Measurements on Zn3V (Pm-3m) find a volume of 14.24 Å³/atom (diffraction). At the r²SCAN level, Zn3V (No. 194) shows an average volume per atom of 14 Å^3/atom.
According to SevenNet-l3i5 (machine-learned potential), GaSr3O (No. 221) has an average volume per atom of 28 Å^3/atom.
At the rVV10 level, HfZrSnS6 (R3) (at 0.5 GPa) shows an average volume per atom of 23 Å^3/atom.
Experimentally, unstrained VInO4 (Cmcm) has a volume of 13.53 Å³/atom (diffraction). At the r²SCAN level, wolframite-type VInO4 (ε_biax = +1.5% in the (100) plane) shows an average volume per atom of 11 Å^3/atom.
Experimentally, CaAgAs (P-62m) has a volume of 21.32 Å³/atom (diffraction). According to GGA-PBEsol, CaAgAs (I4/mmm) has an average volume per atom of 21 Å^3/atom.
Experimentally, NbAs (I41md) has a volume of 17.39 Å³/atom (diffraction). According to PET-OMAD-S (machine-learned potential), NbAs (No. 109) has an average volume per atom of 17 Å^3/atom.
At the revPBE0 level, SrB2Se4 (No. 66) shows an average volume per atom of 23 Å^3/atom.
At the GGA-PBEsol level, AgPt7 (No. 225) shows an average volume per atom of 15 Å^3/atom.
At the r²SCAN level, NbMo2RuN4 (P3m1) shows an average volume per atom of 10 Å^3/atom.
At the MACE-MPA-0 (machine-learned potential) level, PdAuCa2 (No. 123) shows an average volume per atom of 23 Å^3/atom.
Measurements on NiSi (Pnma) find a volume of 12.09 Å³/atom (diffraction). According to HSE, MnP-type NiSi has an average volume per atom of 12 Å^3/atom.
According to MACE-MPA-0 (machine-learned potential), NiIr2Ti3Si3 (No. 189) has an average volume per atom of 14 Å^3/atom.
According to PET-OMat-S (machine-learned potential), Sn3Fe6Ti2Hf (No. 71) has an average volume per atom of 14 Å^3/atom.
At the GGA-PBEsol level, SnCdAs2 (No. 115) shows an average volume per atom of 28 Å^3/atom.
According to r²SCAN, SiGe (Imm2) has an average volume per atom of 21 Å^3/atom.
At the r²SCAN level, MoPt3 (P4/mmm) shows an average volume per atom of 15 Å^3/atom.